When t-Te (-2.4% (0001) biaxial strain) is calculated with PBE+D3 (remark: without LO-TO splitting), the highest-frequency Γ mode without LO–TO splitting is 126 cm^-1. In the lab, unstrained Te (hexagonal (trigonal) tellurium, P3121) shows a highest zone-centre phonon of 141.1 cm⁻¹ (Raman).
We ran PET-OMat-S (machine-learned potential) on SrMnPb₂ (#129) and found that its K0 is 29 GPa.
When Cd₃ZnS₄ (#215) (-1% (001) biaxial strain) is calculated with DFT (PBEsol), the V/N is 23.1 Å³/atom.
When TaRuO₄ (#14) is calculated with MACE-MPA-0 (machine-learned potential), the V/N is 10.6 Å³/atom.
When a sheet of SnCdSSe is calculated with DFT (PBE), the IP is 4.70 eV.
When Zn4CI4 (I4/mmm) is calculated with DFT (PBEsol), the V/N is 21.7 Å³/atom.
We ran DFT (PBEsol) on Pb₃HfZr₂S₉ (#65) and found that its ΔEf is -0.98 eV atom⁻¹.
We ran SevenNet-l3i5 (machine-learned potential) on Sn2GeSiO8 (Pm) and found that its K0 is 203 GPa.
We ran DFT-LDA on TaInF₅ (#71) (remark: doubtful) and found that its density of electronic states g(E) within roughly 0.2 eV on either side of the Fermi level is 0.488 states/eV per atom.
When Li₂CuO₂ (#15) (-1% [100] uniaxial strain) is calculated with SevenNet-0 (machine-learned potential), the V/N is 10.7 Å³/atom. As measured, unstrained Li2CuO2 (Immm) has a volume of 9.80 Å³/atom (diffraction).
We ran PET-OMat-S (machine-learned potential) on InGa2As2Sb (P3m1) and found that its C44 is 26.09 GPa.
We ran DFT-LDA on VP₂ (#191) and found that its density of electronic states g(E) within roughly 0.2 eV on either side of the Fermi level is 0.930 states/eV per atom.
When Cs₂AgBiF₆ (#225) is calculated with HSE06 hybrid DFT, the calculated energy gap is 4.25 eV.
When YLuO₃ (#164) (with the lattice vectors of LaLuO₃) is calculated with mBJ, the hole effective mass mh* harmonically averaged over directions is 1.335 m_0.
We ran DFT (PBE) on Co₃Al₅ (#6) (+2% (001) biaxial strain) and found that its density of electronic states g(E) within roughly 0.2 eV on either side of the Fermi level is 0.691 states/eV per atom.
We ran Tersoff (force field) on 3C-SiC (-0.5% (001) biaxial strain) and found that its strain energy Es is 0.780 meV atom⁻¹ and its average in-plane stress (σxx + σyy)/2 (tensile > 0) is -2.494 GPa.